Simulation summary

DFT-PBE predicts that AlSb (F-43m) (on the lattice of GaSb) (remark: without LO-TO splitting) has a maximum zone-center phonon frequency (no LO-TO splitting) of 305 1/cm. In the lab, unstrained AlSb (F-43m) shows a highest zone-centre phonon of 319 cm⁻¹ (infrared reststrahlen reflectivity).

DFT-PBE gives MgLiAs (F-43m) (+1.5% uniaxial strain along [001], other dimensions held) (remark: without LO-TO splitting) a maximum zone-center phonon frequency (no LO-TO splitting) of 310 1/cm.

PET-OMAD-S (machine-learned potential) gives SnSi5 (P3m1) (+2.4% biaxial strain in the (0001) plane, other dimensions held) (remark: without LO-TO splitting) a maximum zone-center phonon frequency (no LO-TO splitting) of 458 1/cm.

MACE-MPA-0+D3(BJ) (machine-learned potential) predicts that ReLa3O8 (Cmcm) (remark: without LO-TO splitting) has a maximum zone-center phonon frequency (no LO-TO splitting) of 802 1/cm.